HSE06@PBE predicts that Al2O3 (space group R-3, No. 148) has a calculated direct gap Eg,dir of 7.562 eV. In the lab, Al2O3 (α, R-3c) shows a band gap of 8.8 eV (direct).

DFT-PBEsol predicts that TaVSe5 (space group I4mm, No. 107) (at p = 2 GPa) has a N(E) within ~0.2 eV of EF of 0.634 states/eV per atom.

DFT-PBE predicts that tetragonal Mo5Si3 (space group I4/mcm) (+1% biaxial strain in the (001) plane, other dimensions held) has a mean nearest-neighbor separation of 2.537 Å, a minimum first-shell coordination distance d_min of Mo of 2.457 Å and a first-shell Mo bond distance (max.) of 3.287 Å.

DFT-PBE predicts that W2MoCrN4 (space group P3m1, No. 156) ((10-10)-plane biaxial strain: -1%) (remark: doubtful) has a c-axis lattice parameter of 11.06 Å, a D_calc of 12.30 g/cm3, a mean nearest-neighbor separation of 2.119 Å, a minimum first-shell coordination distance d_min of Cr of 2.043 Å, a first-shell Cr bond distance (max.) of 2.122 Å and a relative change in the (10-10) interplanar spacing of 0.668 %.

DFT-PBE predicts that MgZnO2 (space group R-3m, No. 166) has a softest optical mode frequency at q = 0 (negative if unstable) of 151.6 cm^-1, a relative permittivity εr (electronic contribution, averaged over directions) of 4.066, an isotropically averaged refractive index n(λ → ∞) of 2.017 and a birefringence n∥ − n⊥ relative to the optic axis of -0.015.

DFT-PBEsol predicts that CsAu3S2 (space group P-3m1) has a volume per atom of 28.5 A^3/atom. Measurements on it find a volume of 28.11 Å³/atom (diffraction).

DFT-PBE gives half-Heusler TiCoSb (-3% (111) biaxial strain, out-of-plane dimension fixed) an E(ε) − E(0) of 34.28 meV/atom and an avg. in-plane stress (+ = tension) of -11.41 GPa.

DFT-PBE gives Pb2HfSnO6 (space group P4/mmm) an average electron effective mass of 0.30 m0.